Calculated properties

Task: estimate the GW (G0W0@PBEsol) result for tetragonal B2PSb in #115 (at 2 GPa).
Answer: calculated Eg^dir 1.153 eV

Q: What does DFT-PBE give for AlSb in F-43m (at 8 GPa)?
A: The calculated Eg^dir is 2.286 eV.
In experiments on AlSb (F-43m) at ambient pressure, the smallest direct gap is 2.3 eV.

Q: What does GW (G0W0@PBE) give for GaN (-2% uniaxial strain along [0001])?
A: The calculated Eg^dir is 3.170 eV.
In experiments on unstrained GaN (P63mc), the band gap is 3.39 eV (bulk).

Q: What does HSE06@PBE give for Be2C in Fm-3m (+1.6% biaxial strain in the (001) plane)?
A: The calculated Eg^dir is 4.773 eV.

Q: What does PBEsol+D3 give for rutile ZnF2 in #136 (+3% biaxial strain in the (001) plane)?
A: The calculated Eg^dir is 3.928 eV.
In the lab, unstrained ZnF2 (P42/mnm) shows a band gap of 7.0 eV.

Q: What does HSE06@PBE give for wurtzite ZnS in P63mc (at 10 GPa)?
A: The calculated Eg^dir is 3.995 eV.
In experiments on ZnS (2H, P63mc) at ambient pressure, the band gap is 3.91 eV (2 K, gap at Gamma).

Task: estimate the HSE06@PBE result for tetragonal InAl2P3 in #119 (on the lattice of GaAl2P3).
Answer: calculated Eg^dir 2.467 eV

Q: What does DFT-PBEsol give for tetragonal Ge3Si5 in #115?
A: The calculated Eg^dir is 0.504 eV.

Task: estimate the DFT (r2SCAN) result for ringwoodite (Mg2SiO4).
Answer: calculated Eg^dir 5.976 eV
Measurements on Mg2SiO4 (forsterite, Pnma) find a band gap of 8.7 eV (300 K, normal-incidence specular reflectance).

Q: What does WC give for zincblende ZnO (at 15 GPa)?
A: The calculated Eg^dir is 0.722 eV.
When ZnO (zinc blende, F-43m) at ambient pressure is measured, the band gap is 3.27 eV.

Task: estimate the DFT (LDA) result for LiF (at 3 GPa).
Answer: calculated Eg^dir 9.377 eV
In experiments on LiF (Fm-3m) at ambient pressure, the band gap is 13.6 eV (direct).

Task: estimate the hybrid DFT (HSE06) result for tetragonal LiTlSe2 in #122.
Answer: calculated Eg^dir 1.693 eV